DFT results

## HfZrTiS6, atomically thin sheet
DFT (r2SCAN) results
calculated energy gap: 1.06 eV

## TiTaAg2 in No. 123
PET-OMat-S (machine-learned potential) results
formation energy per atom: 0.22 eV/atom

## gamma-Si3N4 in No. 227
DFT (PBEsol) results
length of lattice vector a: 7.740 Å
ρ: 4.019 g cm⁻³
nearest-neighbor distance averaged over all atoms: 1.805 Å
smallest first-neighbour distance of silicon: 1.775 Å
longest Si bond length in the first coordination shell: 1.879 Å
measured: a = 7.738 Å (spinel-type high-pressure modification), density = 4.03 g/cm³ (γ, spinel)

## FeHf2O5 in No. 63
PBE+U results
length of lattice vector a: 3.983 Å
b-axis length: 10.44 Å
c: 10.57 Å

## CdZn11 in No. 25, biaxially strained by +1% in the (100) plane, cell otherwise fixed
DFT (PBE) results
remark: doubtful
density of electronic states g(E) within roughly 0.4 eV on either side of the Fermi level: 0.264 states/eV per atom

## EuO in Fm-3m, +1% uniaxial strain along [111]
hybrid DFT (HSE06) results
net spin moment: 3.50 μB/atom
measured: unstrained EuO (NaCl type, Fm-3m): saturation moment per atom = 3.4 μB (0 K)

## V2AlSn2 in No. 64
DFT (PBE) results
maximum spin magnetic moment on a single atom: 0.000 Bohr magnetons

## In2GaSb3Se9, atomically thin sheet
HSE06@PBE results
calculated energy gap: 1.31 eV

## K2TaNbO6 in No. 225
DFT (PBEsol) results
bulk modulus: 197 GPa

## TiWZn6 in No. 123
PET-OMat-S (machine-learned potential) results
minimum optical phonon frequency ω_min at the Γ point (imaginary modes negative): 112.3 cm⁻¹

## Al2PAs in No. 160, biaxial ε_∥ = +1.2%, (0001) plane
PET-OMat-S (machine-learned potential) results
strain energy per atom: 3.259 meV/atom
mean biaxial stress (tension positive): 1.919 GPa

## ZnSiO3 in No. 12
MACE-MPA-0+D3(BJ) (machine-learned potential) results
remark: without LO-TO splitting
ω_max(Γ): 966 cm⁻¹

## high-temperature hexagonal CsCuCl3, pressure: 2 GPa
PW91 results
density of electronic states g(E) within roughly 0.2 eV on either side of the Fermi level: 0.738 states/eV per atom
spin polarization ratio near the Fermi energy: -93.03 %
maximum spin magnetic moment on a single atom: 0.521 Bohr magnetons
measured: CsCuCl3 (hexagonal, P6122) at ambient pressure: ordered moment = 0.58 μB (for Cu, 4.2 K)

## 3C-SiC
hybrid DFT (HSE06) results
calculated energy gap: 2.26 eV
measured: band gap = 2.42 eV (cubic)

## CaSeS in No. 9
PBE0@PBE results
calculated energy gap: 2.29 eV

## Pb2SSe in No. 59
LDA (VWN) results
remark: doubtful
hole effective mass (harmonic mean over directions): 0.126 m_0

## Eu3Ga4Si6 in P-3m1
PBE+U results
formation energy per atom: -0.28 eV/atom

## Rb2MnS2 in Ibam
DFT (PBE) results
maximum spin magnetic moment on a single atom: 4.218 Bohr magnetons

## rhombohedral BiAlO3 in R3c, +2.4% uniaxial strain along [0001], other dimensions held
HSEsol results
calculated energy gap: 4.16 eV

## Ti2SiCN2 in No. 156
DFT (PBE) results
formation energy per atom: -0.96 eV/atom

## marcasite-type RuP2
MACE-MPA-0 (machine-learned potential) results
volume: 14.7 A^3/atom
measured: volume = 14.42 Å³/atom (diffraction)

## ZrS2, atomically thin sheet, uniaxial ε = +4% along the shortest lattice translation
DFT (LDA) results
electron affinity χ: 5.47 eV

## Ga2AlN3 in No. 71, -1% uniaxial deformation along [001]
DFT (r2SCAN) results
volume: 9.0 A^3/atom

## SnSi3CGe3 in R3m
PET-OMat-S (machine-learned potential) results
remark: without LO-TO splitting
ω_max(Γ): 543 cm⁻¹

## HfTiO4 in No. 47
DFT (LDA) results
calculated smallest valence-to-conduction band gap at the same k-point: 1.841 eV

## WMoS3Te in No. 11
r2SCAN+rVV10 results
remark: doubtful
average electron effective mass: 0.57 m_0

## Ba2ZrTiO6 in P4/mmm
revTPSS results
remark: doubtful
average electron effective mass: 0.69 m_0

## In3Sb2As in No. 119
DFT (PBE) results
elastic stiffness constant C44: 26.53 GPa
Poisson's ratio (Voigt–Reuss–Hill average): 0.281
Vickers hardness (empirical model): 3.098 GPa
longitudinal wave speed c_L in a polycrystal: 3.539 km/s
polycrystalline transverse sound velocity: 1.954 km/s
θ_D from the mean sound velocity: 199.8 K

## TaReS3Se in No. 156
PBE+D3(BJ) results
formation energy per atom: -0.73 eV/atom

## Cu3SbS4 in No. 217
rSCAN results
volume: 17.9 A^3/atom
measured: Cu3SbS4 (I-42m): volume = 19.49 Å³/atom (diffraction)

## Ag2PdSn in No. 59
PET-OMat-S (machine-learned potential) results
formation energy per atom: -0.20 eV/atom

## BaSi6 in No. 63
DFT (LDA) results
volume: 19.3 A^3/atom
measured: volume = 19.84 Å³/atom (293 K, diffraction)